Calculations on tetragonal ordered Cd0.5Zn0.5S (space group I-42d, no. 122) with DD-RSH-CAM with spin-orbit coupling yield a calculated energy band gap of 3.24 eV.
Calculations on orthorhombic GaPdHo (space group Pnma, no. 62) with DFT-r2SCAN yield a shear modulus of 26 GPa and a Young's modulus E of 71 GPa.
With r2SCAN+U, we obtain for the (2-1-13) surface of HgNiO3 (space group R-3) (no spin) a surface energy of 0.67 J/m².
Calculations on orthorhombic Sn3RbSb3 (space group Pnma, no. 62) (temperature: 900, bands: hse06) with Boltzmann transport at a constant relaxation time (r2SCAN's bands fitted to HSE06's, with spin-orbit coupling) yield a S (undoped, T = 900 K) of -194 μV K⁻¹.
With DFT-HSE06, we obtain for SnGe4Si3 (space group I-42m) a ΔHf of 0.05 eV atom⁻¹.
Calculations on Zr4N3 (space group P4/mmm) with DFT-PBEsol yield a net magnetic moment μ of 0.00 Bohr magnetons per atom.
Calculations on FeScF5 (space group C2/c) with r2SCAN+U yield a density ρ of 3.46 g/cm³ and an energy relative to competing phases of 37 meV atom⁻¹.
With Boltzmann equation in PET-MAD, on a structure that the potential relaxed and DFT didn't, we obtain for orthorhombic La2CO5 (space group Cmcm, no. 63) (temperature: 300) a direction-averaged lattice thermal conductivity at 300 K from the phonon BTE with a machine-learning interatomic potential of 3.36 W/m-K, a highest principal lattice thermal conductivity at 300 K from the Peierls–Boltzmann equation with a machine-learned force field of 3.74 W/m-K, a lattice contribution to the thermal conductivity at 300 K, minimized over direction (Boltzmann equation, ML interatomic potential) of 3.11 W/m-K, a ratio of maximum to minimum directional lattice thermal conductivity at 300 K from the Boltzmann transport equation with a machine learning interatomic potential of 1.20, a MLIP-BTE average κ_lat at 300 K with no isotope scattering of 3.37 W/m-K and a mean relative phonon linewidth at 300 K (BTE, machine-learning potential) of 5.08 %.
Calculations on Al5SiO2N5 (space group P63mc) with DFT-r2SCAN yield a ΔHf of -1.88 eV atom⁻¹.
With r2SCAN+rVV10, we obtain for cubic HfRu2Si (space group Fm-3m, no. 225) an average volume per atom of 14.4 A^3/atom.
With DFT-r2SCAN, we obtain for B2 InPd an average volume per atom of 17.4 A^3/atom.
Calculations on WIrB4 (space group Pmma) with DFT-r2SCAN yield a ΔHf of -0.29 eV atom⁻¹.
Calculations on the (110) surface of tetragonal La2PbS4 (space group I-42d, no. 122) with r2SCAN+rVV10 yield a surface energy of 0.82 J/m².
Calculations on the (10-14) surface of rhombohedral TcMo2C (space group R-3m, no. 166) with DFT-r2SCAN yield an electron work function of 4.57 eV.
Calculations on rhombohedral Bi3SnLi (space group R-3m, no. 166) with r2SCAN+rVV10 yield a ΔHf of -0.11 eV atom⁻¹.
With DFT-r2SCAN, we obtain for hexagonal NiPr2As2 (space group P63/mmc, no. 194) (remark: 4f moments left out) a net magnetic moment μ of 0.00 Bohr magnetons per atom.
With DFT-r2SCAN, we obtain for the (170) surface of orthorhombic W2TaB (space group Cmcm, no. 63) an electron work function of 4.81 eV.
Experimentally, AlNaSi2O6 (C2/c) has a volume of 10.03 Å³/atom (139 K, diffraction). With DFT-r2SCAN, we obtain for jadeite (AlNaSi2O6) an average volume per atom of 10.1 A^3/atom.
Calculations on the (21-2) surface of monoclinic Ga2TlI3 (space group P21/m, no. 11) with r2SCAN+rVV10 yield a surface energy of 0.26 J/m².
Calculations on Ti5C4H (space group C2/m) with DFT-r2SCAN yield a calculated energy band gap of 0.00 eV.
Calculations on Bi2SnS4 (space group P63mc) with r2SCAN+rVV10 yield a ΔHf of -0.42 eV atom⁻¹.
With rev-vdW-DF2, we obtain for trigonal ZnTl2O2 (space group P3m1, no. 156) a ΔHf of -0.88 eV atom⁻¹.
When NdN (NaCl type, Fm-3m) is measured, the saturation moment per atom is 1.55 μB (0 K). With DFT-r2SCAN, we obtain for hexagonal neodymium(III) nitride (NdN) (space group P63/mmc, no. 194) (remark: 4f moments left out) a net magnetic moment μ of 0.00 Bohr magnetons per atom.
Calculations on cubic Ge4CO6 (space group F-43m, no. 216) with DFT-r2SCAN yield a ΔHf of -1.28 eV atom⁻¹.